Computed values

TaV2C (Cmcm) | the RPA on the rivals' mixture (on r²SCAN's orbitals) | energy above the rivals' mixture by the RPA: 50 meV per atom
tetragonal SrIrAl4Ge2 (P4/mmm), NSP calculation | r²SCAN | density: 5.81 g/cm³ | cohesive energy: 4.54 eV/atom | states at Fermi level: 0.183 per eV per atom
tetragonal HfO2 (P4_2/nmc) | HSE | calculated band gap: 6.35 eV; vs lab value: HfO2 (phase not stated): band gap 5.65 eV (indirect)
tetragonal NiIr3Si2 (P-4m2) | r²SCAN | volume: 14.2 Å³/atom
K2Pb2Te3 (Pnma) | HSE | calculated least direct gap: 1.59 eV | calculated band gap with spin-orbit coupling: 1.05 eV
rhombohedral CePd5As(01-12) (R-3) | r²SCAN | surface energy: 1.38 J/m2
orthorhombic GdScS3 (Pnma) | r²SCAN | volume: 21.6 Å³/atom; vs lab value: volume 21.24 Å³/atom (diffraction)
orthorhombic NdInO3 (Pnma) | r²SCAN | density: 7.46 g/cm³ | energy above competing phases: -20 meV/atom
X1-La2SiO5 | HSE | calculated band gap: 6.28 eV; vs lab value: optical gap 4.94 eV (undoped, indirect-allowed Tauc plot, diffuse reflectance)
Hf2CuGe2 (C2/m), (001) surface | RPA, on RPBE's structures | adsorption energy of CO in the RPA: -0.86 eV
tetragonal KZnAs (P4/nmm) | r²SCAN+rVV10 | density: 4.20 g/cm³ | energy above competing phases: 29 meV/atom | cohesive energy: 2.45 eV/atom
tetragonal NdRh2Si2 (I4/mmm) | r²SCAN | density: 7.95 g/cm³ | energy above competing phases: -87 meV/atom | states at Fermi level: 0.49 per eV per atom
orthorhombic CrWO4(010) (Cmmm) | r²SCAN | surface energy: 1.02 J/m2
triclinic La8HoSc7O24 (P-1), NSP calculation | HSE (remark: 4f levels left out) | calculated band gap: 5.89 eV
orthorhombic KGe3As3 (Pnma) | G0W0 with spin-orbit coupling | calculated band gap: 1.74 eV
orthorhombic Cs2S2 (Immm) | r²SCAN+rVV10 | volume: 41.5 Å³/atom; vs lab value: volume 43.97 Å³/atom (diffraction)